r²SCAN+SOC run on Ge2 Pd3 Pt3 Si1 (No. 174) finished: near-Fermi-level density of states (DOS, window half-width ≈ 0.2 eV) = 0.192 states/eV per atom
BLYP run on Al2 As2 In1 N1 (No. 8) finished: near-Fermi-level density of states (DOS, window half-width ≈ 0.2 eV) = 0.058 states/eV per atom
HSE run on D022 NbPd3 (I4/mmm), -1% biaxial strain in the (110) plane finished: near-Fermi-level density of states (DOS, window half-width ≈ 0.2 eV) = 0.328 states/eV per atom, average v_F = 6.016 10⁵ m/s, strain energy E_s = 3.770 meV per atom, average in-plane stress (tensile positive) = -4.061 GPa
GGA-PBEsol run on Ta (Im-3m) finished: near-Fermi-level density of states (DOS, window half-width ≈ 0.2 eV) = 1.330 states/eV per atom, average v_F = 6.051 10⁵ m/s, unscreened plasma energy averaged over polarisation directions = 9.097 eV, bulk resistivity × MFP, directional mean = 4.133 10⁻¹⁶ Ω m²; vs experiment: plasma energy = 7.2 eV (295 K, Drude fit)
mBEEF run on Ir3 Re1 (No. 194) (remark: doubtful) finished: near-Fermi-level density of states (DOS, window half-width ≈ 0.2 eV) = 0.712 states/eV per atom
r²SCAN run on La2Ag3NiAl2 (P3m1), on the lattice of La2Pd3NiAl2 finished: near-Fermi-level density of states (DOS, window half-width ≈ 0.2 eV) = 0.753 states/eV per atom
HSE12s run on Co2LiSn (Fm-3m), on the lattice of Co2FeSn finished: near-Fermi-level density of states (DOS, window half-width ≈ 0.2 eV) = 0.221 states/eV per atom, near-E_F spin polarization = -11.41 %, max. atomic spin moment m_s = 1.956 μ_B
HSE run on P2 Pt1 Si1 (No. 115) finished: near-Fermi-level density of states (DOS, window half-width ≈ 0.2 eV) = 0.213 states/eV per atom, average v_F = 7.377 10⁵ m/s
PBEsol+SOC run on antiperovskite Ni₃CuN finished: near-Fermi-level density of states (DOS, window half-width ≈ 0.2 eV) = 0.990 states/eV per atom
HSE run on NbTi3C4 (Pmmm) finished: near-Fermi-level density of states (DOS, window half-width ≈ 0.2 eV) = 0.180 states/eV per atom
revTPSS run on TiMoCN (P4mm) finished: near-Fermi-level density of states (DOS, window half-width ≈ 0.2 eV) = 0.539 states/eV per atom
r²SCAN run on Al2 Cu1 Ru1 (No. 67) finished: near-Fermi-level density of states (DOS, window half-width ≈ 0.2 eV) = 0.460 states/eV per atom
r²SCAN run on Ag3BiS2Te2 (C2) finished: near-Fermi-level density of states (DOS, window half-width ≈ 0.2 eV) = 0.530 states/eV per atom
r²SCAN+SOC run on Cu1 Nb4 Sc1 (No. 123), on the lattice of ScZr4Cu finished: near-Fermi-level density of states (DOS, window half-width ≈ 0.2 eV) = 1.551 states/eV per atom
HSE12s run on Al3 Ni1 Pd2 (No. 123) finished: near-Fermi-level density of states (DOS, window half-width ≈ 0.2 eV) = 0.263 states/eV per atom
r²SCAN run on FeO (iron(II) oxide) (No. 131), on the lattice of CuO finished: near-Fermi-level density of states (DOS, window half-width ≈ 0.2 eV) = 0.394 states/eV per atom, average v_F = 2.383 10⁵ m/s, near-E_F spin polarization = -81.56 %, max. atomic spin moment m_s = 3.526 μ_B; vs experiment: FeO (Fm-3m): ordered moment = 4.03 μB (for Fe, for the composition Fe₀.₉₉O, at 8 K, by neutron diffraction, on a powder)